Simulation summary

When BiIrK (P2_13) is calculated with r²SCAN, the V/N is 31.7 Å³ per atom.
When AlKPt2 (P6_3/mmc) is calculated with r²SCAN, the V/N is 24.9 Å³ per atom.
We ran r2SCAN+U on Na3AgCrO5 (P21/m) and found that its V/N is 15.6 Å³ per atom.
We ran GGA-PBE on ErPt2Sc (Fm-3m) and found that its V/N is 19.4 Å³ per atom.
We ran r²SCAN on As2CuMn2O2Sr2 (I-4m2) and found that its V/N is 17.0 Å³ per atom.
When RbAgF4 (C2/m) is calculated with r²SCAN, the V/N is 19.0 Å³ per atom.
When Gd3Ni3IrGa2 (Imma) is calculated with r²SCAN, the V/N is 17.0 Å³ per atom.
We ran r²SCAN on H2NiPd (P4/mmm) and found that its V/N is 7.5 Å³ per atom.
We ran r²SCAN on SiAsH (R-3) and found that its V/N is 18.0 Å³ per atom.
We ran r²SCAN on CsCu4Se3 (P4/mmm) and found that its V/N is 21.1 Å³ per atom.
We ran r²SCAN on Mn2Cl3 (F-43m) and found that its V/N is 26.6 Å³ per atom.
When Al2Pb2Sb2Te3 (R-3m) is calculated with r2SCAN+rVV10, the V/N is 33.3 Å³ per atom.
As measured, SiVZr (P4/nmm) has a volume of 16.41 Å³/atom (diffraction). We ran GGA-PBE on SiVZr (Pnma) and found that its V/N is 16.4 Å³ per atom.
When O6PbPd2 (R-3) is calculated with r2SCAN+rVV10, the V/N is 12.0 Å³ per atom.
We ran r2SCAN+rVV10 on MoS2Ta3 (P4mm) and found that its V/N is 16.7 Å³ per atom.
When AgF3Ni (Cmcm) is calculated with r²SCAN, the V/N is 12.0 Å³ per atom.
When CaF6Rb2Sr (Fm-3m) is calculated with GGA-PBE, the V/N is 20.1 Å³ per atom.
When GePaPt (P6_3mc) is calculated with r²SCAN, the V/N is 20.5 Å³ per atom.
We ran r2SCAN+rVV10 on Bi4Pt5Te2 (P-3m1) (nonmagnetic calculation) and found that its V/N is 23.3 Å³ per atom.
We ran r2SCAN+rVV10 on AgAuP3 (C2/m) and found that its V/N is 19.2 Å³ per atom.
When Ga2N4Zr3 (R-3m) is calculated with GGA-PBE, the V/N is 14.2 Å³ per atom.
When NbSn13 (P2/m) is calculated with r²SCAN, the V/N is 28.3 Å³ per atom.
We ran r²SCAN on BHf2NaS2 (P-3m1) and found that its V/N is 17.4 Å³ per atom.
We ran r2SCAN+rVV10 on AgI4Na2 (Cm) and found that its V/N is 34.5 Å³ per atom.
We ran GGA-PBE on AuCs2Sb (Cmcm) and found that its V/N is 44.1 Å³ per atom.
When Br6Mg2Tl (P-1) is calculated with r2SCAN+rVV10, the V/N is 29.3 Å³ per atom.
We ran HSEsol on Br6CsTa (C2/c) and found that its V/N is 33.5 Å³ per atom.
We ran r²SCAN on Al7N5O3 (R3m) and found that its V/N is 9.9 Å³ per atom.
We ran r²SCAN on B5CuSe4 (I-4) and found that its V/N is 13.8 Å³ per atom.
We ran r²SCAN on ZrMnRu2 (Fm-3m) and found that its V/N is 15.5 Å³ per atom.
When F3O3Tl3W (Cm) is calculated with r2SCAN+rVV10, the V/N is 17.9 Å³ per atom.
In the lab, B2CaO4 (Pccn) shows a volume of 10.35 Å³/atom (diffraction). We ran r²SCAN on B2CaO4 (C2) and found that its V/N is 9.0 Å³ per atom.